{"formula": "Ge2Sn2S3Se", "sg": "R-3m", "xc": "PET-OMAD-S (machine-learned potential)", "E_f [eV/atom]": -0.35}
{"formula": "PuOs2Ge2", "sg": "I4/mmm", "xc": "DFT (PBEsol)", "calculated density [g/cm3]": 14.66, "average nearest-neighbour interatomic distance [Å]": 2.590, "lattice parameter a [Å]": 4.144, "c [Å]": 10.15, "average of the 5 shortest interatomic distances from the Ge site [Å]": 2.452}
{"formula": "Au6BBi2", "sg": "Fm-3m", "case": "on the lattice of Pd6BBi2", "xc": "DFT (PBEsol)", "calculated bandgap energy [eV]": 0.00}
{"formula": "C15H7Cl2N4O2", "sg": "P2_1/c", "case": "at 2 GPa", "xc": "OFR2", "hole eff. mass (directional harmonic avg.) [m0]": 0.845}
{"formula": "Sc4RuNi", "sg": "I422", "case": "at 4 GPa", "xc": "DFT (PBEsol)", "elastic constant C33 [GPa]": 186.2, "elastic constant C44 [GPa]": 12.77, "polycrystalline Poisson's ratio ν (Hill average)": 0.397, "longitudinal sound speed in the polycrystalline material [km/s]": 5.262, "transverse sound velocity v_t of the polycrystalline aggregate [km/s]": 2.174, "Debye temperature from elastic constants [K]": 279.3}
{"formula": "Zr3SSe2Te3", "sg": "P3m1", "case": "on the lattice of Pt3SSe2Te3", "xc": "r²SCAN+rVV10", "average nearest-neighbour interatomic distance [Å]": 2.658, "average of the 6 shortest interatomic distances from the Zr site [Å]": 2.701}
{"formula": "XeF2", "sg": "I4/mmm", "case": "+1.5% uniaxial strain along [001]", "xc": "DD-PBE0", "calculated minimum direct band gap [eV]": 7.305}
{"formula": "K4CuAgSbBi", "sg": "Cm", "xc": "evGW@r²SCAN", "calculated minimum direct band gap [eV]": 2.222}
{"formula": "AlBiO3", "sg": "C2/m", "case": "-1% biaxial strain in the (001) plane", "xc": "DFT (r2SCAN)", "mean atomic volume [Å³ per atom]": 12.0}
{"formula": "VPd7", "sg": "Fm-3m", "xc": "HISS", "calculated bandgap energy [eV]": 0.00}
{"formula": "Sn3S2Se4", "sg": "P3m1", "xc": "rev-vdW-DF2", "conduction-band effective mass [m0]": 0.30}
{"formula": "PbH3Cl", "sg": "Cmc2_1", "xc": "rVV10", "conduction-band effective mass [m0]": 0.35}
{"formula": "WPt7", "sg": "Fm-3m", "xc": "PET-OMat-S (machine-learned potential)", "longitudinal sound speed in the polycrystalline material [km/s]": 4.089, "transverse sound velocity v_t of the polycrystalline aggregate [km/s]": 1.855, "Debye temperature from elastic constants [K]": 249.3}
{"formula": "BaSe2Te", "sg": "P-42_1m", "xc": "hybrid DFT (HSE06)", "calculated minimum direct band gap [eV]": 1.861}
{"formula": "Ba2Cr4As4N", "sg": "Pmmm", "case": "spins ferromagnetic", "xc": "SCAN+rVV10", "DOS within ~0.4 eV of E_F [states/eV per atom]": 0.422, "spin polarisation of the electronic states near the Fermi level [%]": 43.44, "maximum spin magnetic moment on a single atom [Bohr magnetons]": 3.719}
{"formula": "Mg4SSe2Te", "sg": "Fmm2", "xc": "GW (G0W0 from HSE06)", "optical absorption threshold at 10 per micron [eV]": 5.124, "reflectivity at 589 nm [%]": 12.66, "RI at 589 nm": 2.104, "optical constant k at λ = 589 nm": 0.000, "RI at 193 nm": 3.143, "optical constant k at λ = 193 nm": 1.360}
{"formula": "SnSb3", "sg": "R-3m", "case": "+2% uniaxial strain along [11-20]", "xc": "hybrid DFT (HSE06)", "calculated bandgap energy [eV]": 0.00}
{"formula": "WN", "sg": "Pnma", "xc": "DFT (r2SCAN)", "bulk modulus [GPa]": 372, "experiment": "WN (P-6m2): bulk modulus = 383 GPa"}
{"formula": "Sc3Rh2Pt", "sg": "P4/mmm", "xc": "DFT (PBEsol)", "remark": "doubtful: the k-mesh, or the interpolation on it, may be too coarse", "mean atomic volume [Å³ per atom]": 16.6}
{"formula": "CO2-I", "xc": "r²SCAN+D3(BJ)", "remark": "doubtful: two programs disagree under rVV10", "mean atomic volume [Å³ per atom]": 13.8, "experiment": "volume = 14.82 Å³/atom (150 K, diffraction)"}
{"formula": "MgMn2O8", "sg": "P-3m1", "xc": "DD-RSH-CAM", "calculated minimum direct band gap [eV]": 4.509}
{"formula": "Mn2RuGaN", "sg": "P4/mmm", "xc": "MACE-MPA-0 (machine-learned potential)", "mean atomic volume [Å³ per atom]": 11.8}
{"formula": "Ba2Zn2AsSbF2", "sg": "P4mm", "xc": "MGGAC", "conduction-band effective mass [m0]": 0.21}
{"formula": "NaAlSiO4", "sg": "I-4", "xc": "DSH", "calculated minimum direct band gap [eV]": 9.468}